Sr4GeTeI2 in P2/m by PBE0 → calculated E_gap 1.34 eV
tetragonal Ta3Nb4 in I4/mmm, -1.6% biaxial strain in the (001) plane by PET-OMAD-S (machine-learned potential) → strain-induced change in total energy 3.624 meV per atom, mean in-plane stress (negative in compression) -2.264 GPa
trigonal BaSrS2O8 in P-3m1 by MACE-MPA-0 (machine-learned potential) → isotropic shear modulus μ (Hill approximation) 20.16 GPa, E_VRH 53.17 GPa, elastic stiffness coefficient c11 80.88 GPa, elastic stiffness coefficient c12 38.42 GPa, elastic stiffness coefficient c13 31.35 GPa, elastic stiffness coefficient c33 76.05 GPa
tetragonal SrCr2C2 in I4/mmm by GGA-PBEsol → K_0 92 GPa
rhombohedral AlBN2 in R3m, at 1.5 GPa by r²SCAN → volume 8.2 Å³ per atom
rhombohedral V6Mo in R-3, -3% biaxial strain in the (0001) plane by GGA-PBEsol (remark: without LO-TO splitting) → maximum zone-center phonon frequency (no LO-TO splitting) 277 cm-1
monoclinic BaSrCaB2O6 in Cm by vdW-DF-C09 → calculated smallest direct gap 3.961 eV
PbSiGe2 in C2/m by HSEsol → volume 25.3 Å³ per atom
cubic NaAuTe in F-43m by AM05 (remark: without LO-TO splitting) → maximum zone-center phonon frequency (no LO-TO splitting) 202 cm-1
Ga6As5Sb in Pmm2 by GFN1-xTB (tight binding) → min. optical phonon freq. at Γ (imag. as negative) 35.61 cm-1
rhombohedral Hf2B in R-3m by GGA-PBEsol → E_form -0.52 eV/atom
Ge2Bi2S5 in P-3m1 by revTPSS (remark: doubtful: it includes the strain energy of another functional's geometry) → E_form -0.31 eV/atom
rhombohedral Pb2Si3 in R-3m by PET-OMAD-S (machine-learned potential) (remark: metallic, and in good metals electrons carry most of the heat; the lattice part leaves out scattering by electrons, so may be too high) → min. optical phonon freq. at Γ (imag. as negative) 22.86 cm-1, lattice thermal conductivity at 300 K, averaged over x, y and z 10.59 W m-1 K-1, phonon thermal conductivity perpendicular to the c-axis at 300 K 12.75 W m-1 K-1, lattice thermal conductivity parallel to c (300 K) 6.252 W m-1 K-1, mean phonon thermal conductivity κ_ph at 300 K, excluding phonon-isotope scattering 10.71 W m-1 K-1
LuVO4 in Cmcm by r²SCAN → unit cell dimension a 5.764 Å, b 8.594 Å, c 6.925 Å, mass per unit volume 5.614 g/cm3, ⟨d_NN⟩ 1.785 Å [observed: LuVO4 (zircon-type, I41/amd): density 6.266 g/cm³ (single crystal, 296 K, X-ray density, single-crystal X-ray diffraction)]
orthorhombic NbPt in Pmma, -0.8% uniaxial strain along [001] by SevenNet-0 (machine-learned potential) → volume 16.6 Å³ per atom
rhombohedral NaScSeTe in R3m by HSE → electron effective mass 0.58 m₀
trigonal HfZr5C3N3 in P3m1, on the lattice of HfNb5C3N3 by GGA-PBEsol → bulk resistivity at room temperature 19.3 uOhm cm
hexagonal YCu in P6_3/mmc, on the lattice of YPt by LDA → DOS near E_F (about ±0.2 eV) 1.578 states/eV per atom, ⟨v_F⟩ 2.165 10⁵ m/s, largest local magnetic moment (spin contribution) 0.000 μB
monoclinic gallium orthovanadate in P2/c by TPSSh → calculated E_gap 2.39 eV
monoclinic AgBrCl in P2/m by r2SCAN+D3(BJ) → volume 25.8 Å³ per atom
hexagonal Mo3Rh2Co in P-6m2, at 2 GPa by PBEsol+SOC → DOS near E_F (about ±0.2 eV) 0.973 states/eV per atom, largest local magnetic moment (spin contribution) 0.505 μB, highest atom-resolved orbital moment m_L in absolute value 0.040 μB
tetragonal Al5N4P in I-4m2 by LDA → E_form -1.37 eV/atom
trigonal Tl3ClBr2 in P-3m1 by MACE-MPA-0 (machine-learned potential) → min. optical phonon freq. at Γ (imag. as negative) 21.51 cm-1
cristobalite-type germanium(IV) oxide in P4_12_12, -1% biaxial strain in the (100) plane by r²SCAN → static relative permittivity 5.4 [observed: unstrained GeO2 (P42/mnm): static permittivity 14.5 (single crystal, in the basal plane, infrared reflectance)]
tetragonal LaPt2Al2 in P4/mmm by vdW-DF3-opt2 → DOS near E_F (about ±0.2 eV) 0.617 states/eV per atom
orthorhombic TlHBr in Immm by r²SCAN → calculated E_gap 3.18 eV
tetragonal Mg6ZnO7 in I4/mmm, +2.4% biaxial strain in the (110) plane by HSE06+BSE → E_b^exc of the direct-exciton ground state 0.495 eV, lowest bright exciton energy 4.793 eV, real part of the complex refractive index at 589 nm with excitonic effects 1.862
ZnRuAs in P4/nmm by r2SCAN+SOC → DOS near E_F (about ±0.2 eV) 0.416 states/eV per atom
trigonal CdPbTeO6 in P312 by r²SCAN → electron effective mass 0.22 m₀
BaMgTe2 in P4/mmm by CAM-B3LYP → calculated E_gap 2.63 eV
C54 TiSi2 in Fddd, +2.4% uniaxial strain along [001], other dimensions held by HSE → calculated E_gap 0.00 eV [observed: unstrained TiSi2 (face-centred orthorhombic, Fddd): band gap 0 eV (a metal, no gap)]
Ni2PtCo in P4/mmm by r²SCAN → DOS near E_F (about ±0.2 eV) 0.910 states/eV per atom, ⟨v_F⟩ 3.272 10⁵ m/s, spin polarisation in the vicinity of the Fermi level -66.74 %, largest local magnetic moment (spin contribution) 2.101 μB